First-principles data

According to PBEsol, AlHf2N MAX phase (space group P63/mmc, No. 194) has a bulk modulus B0 of 164 GPa.

According to r2SCAN, the Al2RhRu (110) surface (space group Fm-3m, No. 225) (10.5 Å film) has an average nearest-neighbor distance ⟨dNN⟩ of 2.554 Å, a film thickness t from the outermost nuclear positions of 8.376 Å and a minimum nearest-neighbour distance of 2.536 Å.

According to r2SCAN, NbCrTe5 (space group P21/m) has a net magnetic moment μ of 0.42 μ_B/atom.

At the r2SCAN level, a neutral O vacancy (site 1 of 3) in La6CO5 (space group C2/m) (36-atom cell) shows an average outward relaxation of the first-neighbor shell around the defect of 0.070 Å and a maximum atomic displacement in the host lattice of 0.075 Å.

According to LDA, O on the B site (next to 5 B and 1 C) in boron carbide (B13C2) (1 in 52) (remark: doubtful: it includes the strain energy of another functional's geometry) has a substitution energy E_sub of -0.25 eV.

According to TM, Ca on the Sr site in inverse perovskite SnSr3O (1 in 24) (remark: doubtful: it includes the strain energy of another functional's geometry) has a substitution energy E_sub of -0.05 eV.

According to HSEsol, the (110) surface of ZnGeN2 (space group I-42d) (8.0 Å film) has an electron affinity of 4.00 eV.

At the LC-ωPBE level, V2O5 (space group Cc) shows a theoretical largest gap near EF of 8.214 eV and a theoretical occupied-unoccupied gap of 8.214 eV. Measurements on V2O5 (Pmmn) find an optical gap of 2.31 eV (powder, diffuse reflectance).

At the rev-vdW-DF2 level, CrTeSe4 (space group P2/m, No. 10) shows an atomic volume of 23.3 Å3/atom.

According to PBEsol, the Ga2In2Ca (100) surface (space group I4/mmm, No. 139) (4.6 Å film) (remark: doubtful) has an electronic density of states near the Fermi level (within about 0.2 eV) of 0.537 states/eV per atom.

At the HSE06 level, Nb6Mg3O11 (space group P-3m1, No. 164) shows a theoretical largest gap near EF of 1.230 eV and a theoretical occupied-unoccupied gap of 1.230 eV.

According to HSE06, a 2D slab of ordered Sn0.5Ge0.5Se0.625Te0.375 (space group Pm, No. 6) (1 layer) (remark: doubtful: the cells may differ in a second way, such as a distortion that only some of them made, so their differences needn't come from the stated change) has a theoretical minimum direct band gap of 0.864 eV.